Computed values

r2SCAN+D4 run on AcCl3 [P63/m] (remark: doubtful) finished: direction-averaged hole mass mh (harmonic mean) = 1.781 m_0
PBE+rVV10L run on RuNi2Ga [#225] finished: electronic DOS in a window of about ±0.2 eV centered on the Fermi energy = 1.442 states/eV per atom, mean Fermi speed = 1.617 10⁵ m/s, spin polarisation of the electronic states near the Fermi level = -44.73 %, largest local magnetic moment (spin contribution) = 0.743 Bohr magnetons
rigid-ion Morse (force field) run on rhombohedral BaTiO3 [R3m], +2.4% biaxial strain in the (0001) plane (remark: doubtful; without LO-TO splitting) finished: ω_max(Γ) = 626 1/cm [measured: unstrained BaTiO3 (R3m): highest zone-centre phonon 522 cm⁻¹ (single crystal, Raman scattering)]
WC run on TaNbCN [#123], ε_biax = +2.4% in the (100) plane, all other strains zero finished: electronic DOS in a window of about ±0.2 eV centered on the Fermi energy = 0.423 states/eV per atom, mean Fermi speed = 8.026 10⁵ m/s